Calculated properties

1. Li13Cr5O18 in Fddd: r2SCAN+U+rVV10 E_f -2.1 eV per atom
2. MnO2 in P4_2/m: r2SCAN+U E_f -1.8 eV per atom; vs measured: MnO2 (β, P42/mnm): formation enthalpy -1.796 eV/atom (298.15 K)
3. YCoC in P4_2/mmc, no spin: r2SCAN E_f -0.3 eV per atom
4. K2LaBiSe4 in P2/m: r2SCAN+rVV10 E_f -1.5 eV per atom
5. CuCo2O4 in I4_1/amd: r2SCANh E_f -1.2 eV per atom
6. Na3ScF6 in Fm-3m: r2SCAN E_f -3.4 eV per atom
7. Nb3Co4B7 in Cmcm: r2SCAN E_f -0.6 eV per atom
8. K2NiPtF6 in P4/m: r2SCAN+U E_f -2.2 eV per atom
9. Sr2As in I4/mmm: r2SCAN E_f -1.0 eV per atom
10. WZ InP: r2SCAN E_f -0.4 eV per atom; vs measured: InP (F-43m): formation enthalpy -75 kJ/mol, or -0.39 eV/atom (298 K, thermochemical tables)
11. Sr2BiTaO6 in I4/m: r2SCAN E_f -2.7 eV per atom
12. ordered CsCrBr2.5Cl0.5 in Cmmm: r2SCAN+U+rVV10 E_f -1.5 eV per atom
13. Ag3TeO3 in R-3: r2SCAN E_f -0.5 eV per atom
14. CsFe(CN)3 in R3m: r2SCAN E_f -0.2 eV per atom
15. Cs2NiSb2 in Immm: r2SCAN E_f -0.4 eV per atom
16. NaAg2F6 in P1: r2SCAN E_f -1.6 eV per atom